Formula  Space group  Case  measured  Theory  Remark  Result
Tl3La3SeS2Te3  #8  -  -  DFT (PBEsol)  -  bulk modulus K 34 GPa
Zn4MgS3Te2  #160  -  -  hybrid DFT (HSE06)  -  CBM effective mass 0.19 mₑ
cesium thallium indium iodide (CsTlIn2I4)  #10  uniaxially strained by +1% along [010]  -  SCAN0  -  calculated band gap 3.43 eV
yttrium platinum phosphide (YPt3P)  #99  -  -  DFT (PBEsol)  -  elastic tensor component C33 333.7 GPa; elastic tensor component C44 68.14 GPa; ν (Hill average) 0.324; longitudinal wave speed cL in a polycrystal 4.603 km/s; speed of sound (shear waves, polycrystal) 2.351 km/s; ΘD (elastic) 304.8 K
LuBrI2  #11  (010)-plane biaxial strain: +1.5%  -  rVV10  -  lowest zone-centre optic mode frequency (negative when imaginary) 30.48 1/cm
scandium aluminum oxide (Sc6Al2O)  #225  -  -  rev-vdW-DF2  -  ΔEf -0.97 eV atom⁻¹
Ba2ZnF6  P-3m1  -  -  DFT (r2SCAN)  without LO-TO splitting  maximum zone-center phonon frequency (no LO-TO splitting) 452 1/cm
TaNb2Mo3  Amm2  -  -  DFT (PBEsol)  -  ρ(300 K) 5.9 μΩ-cm
iridium boride (IrB4)  #166  fixed NiB4 cell  -  DFT (r2SCAN)  -  mean nearest-neighbor separation 1.699 Å; avg. NN distance at the Ir site (8 neighbors) 2.111 Å
niobium tungsten ruthenium carbide (NbWRuC3)  #8  -  -  HSEsol  -  calculated band gap 0.00 eV
intermetallic ScIrNiIn  #216  -  -  hybrid DFT (HSE06)  -  atomic volume 16.0 Å³ per atom
TaB  Cmcm  -  band gap 0 eV (a metal, no gap)  revTPSS  -  calculated band gap 0.00 eV
lanthanum aluminum germanide (La2Al3Ge)  #25  -  -  PBEsol+D3(BJ)  doubtful  electronic DOS in a window of about ±0.2 eV centered on the Fermi energy 0.395 states/eV per atom
intermetallic Sc2AlGa  #225  -  -  hybrid DFT (HSE06)  -  calculated band gap 0.00 eV
alpha-vanadium(V) oxide  #59  (100)-plane biaxial strain: +3%  unstrained V2O5 (Pmmn): smallest direct gap 2.3 eV (powder, diffuse reflectance)  DFT (PBEsol)  -  calculated lowest direct bandgap 2.247 eV
Cu2CdSiSe4  Pmn21  +4.5% shear strain between [100] and [001]  -  PET-OMat-S (machine-learned potential)  -  lowest zone-centre optic mode frequency (negative when imaginary) 29.49 1/cm